Computed values

When the (100) surface of Pd5S2 (palladium sulfide) (space group C2/c, monoclinic) (slab: large) is calculated with the study of adsorption in HSE06 (starting from r²SCAN's structures), the energy of oxygen adsorption with the Heyd–Scuseria–Ernzerhof (HSE06) functional is 1.86 eV.
When Sr11PbV24O72 (strontium lead vanadium oxide) (space group Pm, monoclinic) is calculated with r2SCAN meta-GGA, the net spin moment is 0.00 μB per atom.
We ran r2SCAN meta-GGA on AgPdZr2F11 (silver palladium zirconium fluoride) (space group C2/m, monoclinic) and found that its cell volume per atom is 15.5 A^3/atom. In experiments on it, the volume is 15.31 Å³/atom (diffraction).
When the (0001) surface of PrPt5 (space group P6/mmm) is calculated with r2SCAN meta-GGA, the surface energy γ is 1.89 J/m2.